PBE gives pyrite IrTe2 a cell volume per atom of 23.3 Å^3/atom. As measured, IrTe2 (C2) has a volume of 23.77 Å³/atom (100 K, diffraction).
BLYP predicts that trigonal InGa2AsSb2(11-20) [P3m1] (8.8 Å thick film) has a conduction band minimum below the vacuum level of 3.59 eV.